HSE06 run on OsSi₂ in #64 finished: calculated Eg = 1.5 eV [experiment: band gap 1.4 eV (thermal activation of high-temperature resistivity)]
LDA run on SnPtO₄, 2D sheet finished: ionization energy = 7.7 eV
r²SCAN run on La2Pd4GeAs3 in C222, P substituting for As (5-fold site), 1 in 9 finished: density of states within about 0.4 eV of the Fermi energy = 0.406 states/eV per atom
LDA run on Sc₂PdSi₂(100) in #127, 12.6 Å thick film (remark: doubtful: it includes the strain energy of another functional's geometry) finished: surface formation energy = 2.0 J/m^2